MACE-MPA-0 (machine-learned potential) predicts that Ga5BN3P3 [Cm] has a ΔH_f of -0.15 eV per atom.
non-SCC DFTB (tight binding) gives quartz (silicon dioxide) [P3221] (under biaxial strain of +0.5% in the (0001) plane) a total energy per atom referenced to zero strain of 0.137 meV/atom and an average in-plane stress (σ_xx + σ_yy)/2 (tensile > 0) of 0.363 GPa.
PBEsol predicts that rocksalt silver(I) bromide has an elastic stiffness coefficient c44 of 6.71 GPa, a VRH Poisson's ratio of 0.407, a polycrystalline P-wave velocity of 3.126 km s⁻¹, an aggregate shear-wave velocity V_S of 1.240 km s⁻¹ and a θ_D from the mean sound velocity of 147.2 K. When it is measured, the C44 is 7.28 GPa (rock salt, single crystal), the Poisson's ratio is 0.399 (rock salt, single crystal, 300 K, Hill average of measured single-crystal constants, ultrasonic pulse), the longitudinal speed of sound is 2.9 km/s and the Debye temperature is 144 K (298 K, calorimetric, fitted to room-temperature data).
LDA predicts that InGaAlAs3 [P63mc] (remark: doubtful: it includes the strain energy of another functional's geometry) has a ΔH_f of -0.29 eV per atom.
r2SCAN predicts that CdMg4SeTe4 [R-3m] has a ΔH_f of -0.93 eV per atom.
PBEsol gives MgCd3S4 [Pm] an electron band mass of 0.16 m0.
PBE gives GeSiCSn [Cm] (under biaxial strain of +1.5% in the (100) plane) a unit cell dimension a of 12.70 Å, a b-axis length of 3.575 Å, a unit-cell parameter c of 7.109 Å, a D_calc of 4.859 g cm⁻³, a nearest-neighbor distance averaged over all atoms of 2.093 Å and a smallest first-neighbour distance of germanium of 2.337 Å.
SevenNet-l3i5+D3(BJ) (machine-learned potential) predicts that A-type Y2O3 [P-3m1] has a cell volume per atom of 13.6 Å^3/atom. When Y2O3 (Ia-3) is measured, the volume is 14.87 Å³/atom (diffraction).
GW (G₀W₀@PBE) predicts that cesium lead triiodide [Pm-3m] (same cell size and shape as CsPbBr3) has a theoretical minimum direct band gap of 1.117 eV.
PBEsol gives BeZnSeTe [P3m1] a directionally averaged hole effective mass (harmonic mean) of 0.289 m0, a VRH shear modulus G of 31.05 GPa, an aggregate Young's modulus Y (VRH) of 79.39 GPa, an elastic stiffness coefficient c11 of 98.32 GPa and an elastic stiffness coefficient c12 of 39.98 GPa.
MACE-MPA-0 (machine-learned potential) predicts that RuCoAl2 [Fm-3m] has a VRH shear modulus G of 124.3 GPa, an aggregate Young's modulus Y (VRH) of 309.5 GPa, an elastic stiffness coefficient c11 of 350.9 GPa, an elastic stiffness coefficient c12 of 128.3 GPa, an elastic stiffness coefficient c44 of 133.8 GPa and a VRH Poisson's ratio of 0.245.
MACE-MPA-0 (machine-learned potential) gives Zr4ZnPbC2 [P-6m2] a frequency of the lowest Γ-point optical mode (negative values denote imaginary frequencies) of 49.77 cm^-1.
GFN1-xTB (tight binding) predicts that GeBi2Te4 [R-3m] (under biaxial strain of -1% in the (0001) plane) has a cell volume per atom of 28.0 Å^3/atom. Measurements on unstrained GeBi2Te4 (R-3m) find a volume of 29.61 Å³/atom (diffraction).
PBE+D3(BJ) predicts that 1T-SnSe2 [P-3m1] (+1.5% uniaxial strain along [1-100]) (remark: without LO-TO splitting) has a highest Γ-point phonon frequency of 237 cm^-1.
PBE0@PBE predicts that alpha-silicon nitride (-0.8% strain applied along the [0001] axis) has a theoretical minimum direct band gap of 6.791 eV. In the lab, unstrained Si3N4 (P31c) shows an optical gap of 5.6 eV (powder, diffuse reflectance edge).
optB88-vdW predicts that In2GaAlO6 [R3] (-1% strain applied along the [0001] axis) has a theoretical band gap of 2.25 eV.
vdW-DF2 gives VWSe4 [P-6m2] (remark: doubtful: it includes the strain energy of another functional's geometry) a ΔH_f of -0.42 eV per atom.
GFN1-xTB (tight binding) predicts that W2S3Se [P-6m2] (remark: doubtful: it relaxed to a cell whose proportions differ from the given one's by over 8%) has a cell volume per atom of 17.4 Å^3/atom.
PBE gives a 2D form of tungsten telluride (biaxial strain ε_∥ = -0.75%) a conduction band minimum below the vacuum level of 3.52 eV.
PBEsol predicts that cubic FeZrF6 has a D_calc of 3.273 g cm⁻³, a nearest-neighbor distance averaged over all atoms of 2.016 Å, a unit cell dimension a of 8.092 Å and an average nearest-neighbor distance at the 6-coordinate Fe site of 2.032 Å. When it is measured, a = 8.086 Å (ordered ReO3 type, cubic, 298 K).
HSE06@PBE predicts that a 2D form of tin monoselenide (biaxial strain ε_∥ = +2.4%) has a theoretical band gap of 1.50 eV.
r²SCAN+D4 gives trigonal tellurium (under biaxial strain of +2% in the (0001) plane) a frequency of the lowest Γ-point optical mode (negative values denote imaginary frequencies) of 84.71 cm^-1.
rigid-ion Morse (force field) gives cubic strontium stannate (external pressure of 5 GPa) a cell volume per atom of 13.1 Å^3/atom. As measured, SrSnO3 (Pnma) at ambient pressure has a volume of 13.13 Å³/atom (diffraction).
MACE-MPA-0 (machine-learned potential) predicts that Li2TaNbO6 [R3] has a frequency of the lowest Γ-point optical mode (negative values denote imaginary frequencies) of 134.2 cm^-1.